First-principles data

HfSe2S (space group P21/m) by r2SCAN with spin-orbit coupling => valley splitting at the valence band maximum (r2SCAN) 0.000 meV
Ca2AlAsS2 (space group R3m) by HSE => computed band gap E<sub>g</sub> 2.05 eV
Be<sub>2</sub>UN<sub>2</sub> (space group P-3m1) by r²SCAN => D<sub>calc</sub> 10.09 g/cc, E<sub>hull</sub> (compound itself excluded from the hull) 105 meV per atom, atomization energy per atom 5.65 eV per atom, Fermi-level density of states 0.14 per eV per atom
Cs2PbMnF6 (space group Fm-3m) by r2SCANh => largest atomic magnetic moment 4.26 Bohr magnetons, net magnetization 0.00 T
Ir2Sn3Bi3 (space group R-3) by r²SCAN => shear modulus μ 17 GPa, elastic modulus 47 GPa
Mn<sub>2</sub>CrF<sub>6</sub> (space group P2<sub>1</sub>/c) by r2SCAN+U => maximum altermagnetic splitting ΔE<sub>max</sub> 0.03 eV, mean altermagnetic spin-splitting energy ⟨ΔE⟩ 0.009 eV, E(lowest non-altermagnetic order) − E(lowest altermagnetic order) 2.7 meV per magnetic atom
Cs2Ag2HfTe4 (space group C222) by HSE => computed band gap E<sub>g</sub> 2.10 eV
Li<sub>2</sub>Mn<sub>3</sub>CuP<sub>3</sub> (space group Pmmn) by r²SCAN => magnetic moment 0.00 μ_B/atom
LiNiZnSi (space group F-43m) by the learned potential PET-OMATPES, at its own relaxed structure and not DFT's => MLIP-relaxed volume 11.55 Å³ per atom, MLIP formation energy (MLIP-relaxed structures) -0.328 eV per atom, MLIP energy above competing phases (MLIP-relaxed structures) 50 meV per atom
LiAlSi<sub>2</sub>N<sub>4</sub> (space group Cmc2<sub>1</sub>) by GGA-PBE => D<sub>calc</sub> 3.10 g/cc, atomization energy per atom 5.54 eV per atom
Pt<sub>2</sub>BeAl (space group P4/mmm) by r²SCAN => volume per atom 12.8 Å³ per atom
NiPd (space group P4/nmm) by r²SCAN => heat of formation 0.03 eV per atom
Zn2SnS4 (space group I-42m) by the RPA on formation and cohesion (on PBEsol's orbitals) => atomisation energy per atom within the random phase approximation (RPA) 3.03 eV per atom
Mo4CuAs4 (space group I4/m) by r²SCAN => D<sub>calc</sub> 8.34 g/cc, E<sub>hull</sub> (compound itself excluded from the hull) 93 meV per atom, atomization energy per atom 4.39 eV per atom, Fermi-level density of states 0.63 per eV per atom
C15 LaPt<sub>2</sub> (space group Fd-3m) by GGA-PBE => D<sub>calc</sub> 14.45 g/cc, E<sub>hull</sub> (compound itself excluded from the hull) 2 meV per atom, atomization energy per atom 6.17 eV per atom, Fermi-level density of states 0.31 per eV per atom
nickel monophosphide (space group P2<sub>1</sub>/c) by GGA-PBE => heat of formation -0.43 eV per atom
Cs2HfTe3 (space group Ima2) by GGA-PBE => magnetic moment 0.00 μ_B/atom
ReRuSiP (space group P2<sub>1</sub>) by r²SCAN => heat of formation -0.42 eV per atom
ThNi3Pt2 (space group Amm2) by r²SCAN => heat of formation -0.65 eV per atom
Ti<sub>4</sub>Fe<sub>3</sub>Ir (space group Im-3m) by r²SCAN => heat of formation -0.44 eV per atom
rubidium aluminum tungstate (space group P-3m1) by r²SCAN => r2SCAN electronic dielectric constant 2.74
chalcopyrite CuBS<sub>2</sub> by an optimally tuned hybrid with spin-orbit coupling => computed band gap E<sub>g</sub> 2.89 eV [experimental value: band gap = 3.61 eV (powder, UV-Vis diffuse reflectance)]
Li8MgGe (space group P4/nmm) by GGA-PBE => heat of formation -0.13 eV per atom
yttrium trihydride (space group Pm-3m) by r²SCAN => D<sub>calc</sub> 2.00 g/cc, atomization energy per atom 3.09 eV per atom [experimental value: YH3 (hexagonal, P-3c1): density = 3.946 g/cm³]